- half-Heusler NiZnSb, +1% [111] uniaxial strain: PBEsol average volume per atom 16.7 Å³/atom
- HfSnO4 in Cmmm, (001) plane strained biaxially by +0.8%: PBEsol longest Sn bond length in the first coordination shell 2.089 Å, perpendicular strain ε⊥ along the (001) normal -0.506 %
- CuAu-I-type GaSb0.5As0.5, (110) plane strained biaxially by -1.6%: LDA wavenumber of the lowest-lying optical phonon at the Brillouin zone centre (negative if imaginary) 57.65 1/cm
- GaAlSb2 in P-4m2, -3% biaxial strain in the (001) plane, other dimensions held: PBE (remark: without LO-TO splitting) ω_max(Γ) 339 1/cm
- AlBNP in P-6m2: PBE+D3(BJ) average volume per atom 14.1 Å³/atom
- WMo in Cmmm, +1% biaxial strain in the (001) plane: MACE-MPA-0 (machine-learned potential) average volume per atom 16.0 Å³/atom
- ScTaO4 in Cmc21: PBEsol (remark: doubtful) direction-averaged hole mass mh (harmonic mean) 1.422 m₀
- Ba2PCl in R-3m, +0.8% [11-20] uniaxial strain: PET-OMat-S (machine-learned potential) strain energy per atom 0.320 meV atom⁻¹, uniaxial tensile stress (negative in compression) 0.348 GPa
- In2PdSn in P3m1: PBE electronic density of states near the Fermi level (within about 0.2 eV) 0.508 states/eV per atom
- HfTi5N6 in C2/m, +1.6% biaxial strain in the (010) plane, other dimensions held: LDA calculated energy band gap 0.00 eV
- cubic CdF2, +2% (111) biaxial strain, out-of-plane dimension fixed: PBE wavenumber of the lowest-lying optical phonon at the Brillouin zone centre (negative if imaginary) 167.3 1/cm, average electronic part of the relative permittivity 2.832, n∞ (orientational average) 1.683, birefringence (ne − no) 0.003; vs measured: unstrained CdF2 (C1 (fluorite), Fm-3m): refractive index = 1.56 (at 589 nm); unstrained CdF2 (fluorite, Fm-3m): electronic permittivity = 2.4
- Ag3CdNiSe4 in P-43m: LDA (remark: doubtful: it includes the strain energy of another functional's geometry) ΔEf 0.06 eV/atom
- TaGe in F-43m: LDA average volume per atom 23.5 Å³/atom
- Ba2MnVO6 in Pmm2: LDA electronic density of states near the Fermi level (within about 0.2 eV) 0.230 states/eV per atom, degree of spin polarisation around EF -4.14 %, largest atomic spin magnetic moment 3.007 Bohr magnetons
- MgAu3 in P63/mmc: PBE (remark: without LO-TO splitting) ω_max(Γ) 211 1/cm
- ZrO2 in P42/nmc: vdW-DF-cx elastic stiffness coefficient c33 349.5 GPa, elastic stiffness coefficient c44 42.83 GPa, Poisson's ratio (Voigt–Reuss–Hill average) 0.318, longitudinal wave speed cL in a polycrystal 7.197 km s⁻¹, transverse elastic wave velocity in the polycrystal 3.717 km s⁻¹, Debye temperature (elastic) 553.1 K; vs measured: Poisson's ratio = 0.31 (tetragonal, TZP ceramic); ZrO2 (phase not stated): longitudinal speed of sound = 7020 m/s (ceramic, sample density 5.70 g/cm3), transverse speed of sound = 3660 m/s (ceramic, sample density 5.70 g/cm3)
- MgNd2Cu2 in P4/mbm, -2.4% biaxial strain in the (001) plane, other dimensions held: PBEsol net spin moment 1.48 μ_B/atom
- La2ScAlO6 in R-3: PBE0 calculated energy band gap 6.93 eV
- B2 NiAl in Pm-3m, (110) plane strained biaxially by +0.8%: PBEsol electronic density of states near the Fermi level (within about 0.2 eV) 0.414 states/eV per atom, average Fermi velocity 7.354 10⁵ m/s, strain energy per atom 1.490 meV atom⁻¹, mean in-plane normal stress in the tension-positive convention 2.613 GPa
- HfMn3Fe3SiGe5 in P2, +1.6% biaxial strain in the (100) plane: r²SCAN net spin moment 1.02 μ_B/atom
- 4H-SiC, (0001) plane strained biaxially by -1.6%: PBE εs 10.4; vs measured: unstrained SiC (4H, P63mc): static permittivity = 10 (300 K)
- GeSiO4 in Cmmm: PBEsol direction-averaged hole mass mh (harmonic mean) 1.246 m₀
- Ga2Al5As7 in C2, +3% (100) biaxial strain, out-of-plane dimension fixed: PET-OMat-S+D3(BJ) (machine-learned potential) strain energy per atom 19.93 meV atom⁻¹, mean in-plane normal stress in the tension-positive convention 4.376 GPa
- cubic perovskite PbSnO3 in Pm-3m, P = 4 GPa, initial structure Pm-3m: PBE calculated energy band gap 1.40 eV; vs measured: PbSnO3 (Fd-3m) at ambient pressure: band gap = 2.8 eV (powder, UV-vis diffuse reflectance)